When ScHf3Ti2 in P-62m is calculated with r2SCAN meta-GGA, the density of states at the Fermi level with spin-orbit coupling is 0.61 per eV per atom and the E<sub>coh</sub> (SOC) is 5.20 eV atom⁻¹.
When orthorhombic Pt<sub>2</sub>S<sub>2</sub>Sc<sub>7</sub> in Imm2 is calculated with r2SCAN meta-GGA, the magnetic moment is 0.05 μB/atom.
We ran r2SCAN meta-GGA on orthorhombic CoNb<sub>2</sub>S<sub>4</sub> in Pnnm and found that its magnetic moment is 0.00 μB/atom.
We ran r2SCAN meta-GGA on HfNb3Co8 in P3m1 and found that its E<sub>f</sub> is -0.11 eV atom⁻¹.
When orthorhombic GaPtTm in Pnma is calculated with r2SCAN meta-GGA, the imaginary part of the interband dielectric function at 3 eV is 11 and the imaginary part of the interband dielectric function at 5 eV is 7.1.
Experimentally, CaFeOSe (polar orthorhombic layered polymorph (Cmc21)) has a band gap of 2.11 eV (powder, diffuse reflectance UV-visible spectroscopy). We ran HSE06 hybrid DFT on orthorhombic CaFeOSe in Pnma and found that its theoretical E<sub>g</sub> (direct) is 3.10 eV.
We ran r2SCAN meta-GGA on SrLa2HfO6 in R3 and found that its conduction-band density-of-states effective mass is 0.68 m_0, its effective density of states in the conduction band at 300 K is 1.4e+19 cm⁻³, its energy separation between the two lowest conduction bands is 0.50 eV, its m<sub>h</sub>* is 3.1 m_0, its m<sub>dh</sub>* is 9.0 m_0 and its effective density of states in the valence band at 300 K is 6.8e+20 cm⁻³.
We ran r2SCAN meta-GGA on monoclinic Au<sub>11</sub>LaPt in C2/m and found that its worst-axis resistivity scaling figure of merit ρ<sub>0</sub> × λ is 32.1 ×10⁻¹⁶ Ω m².